DFT results

rVV10 run on tetradymite-type Sb2SeTe2 finished: atomic volume = 32.2 Å³/atom; vs experiment: volume 30.32 Å³/atom (302 K, diffraction)
PBEsol run on CuAg2AsTe4 (I-4) finished: atomic volume = 28.8 Å³/atom
PBEsol run on SnAuCu (I4/mmm) finished: atomic volume = 17.7 Å³/atom
HSE03 run on VTi2C2Si (P3m1) finished: atomic volume = 11.3 Å³/atom
GAM run on BeZn3TeS3 (R3m) finished: atomic volume = 21.5 Å³/atom
HSE06 run on A15 PtTa3 finished: atomic volume = 17.2 Å³/atom
OFR2 run on Al5In2N4As3 (Cm) finished: atomic volume = 16.0 Å³/atom
PBEsol run on NbScS4 (C2/m) finished: atomic volume = 23.7 Å³/atom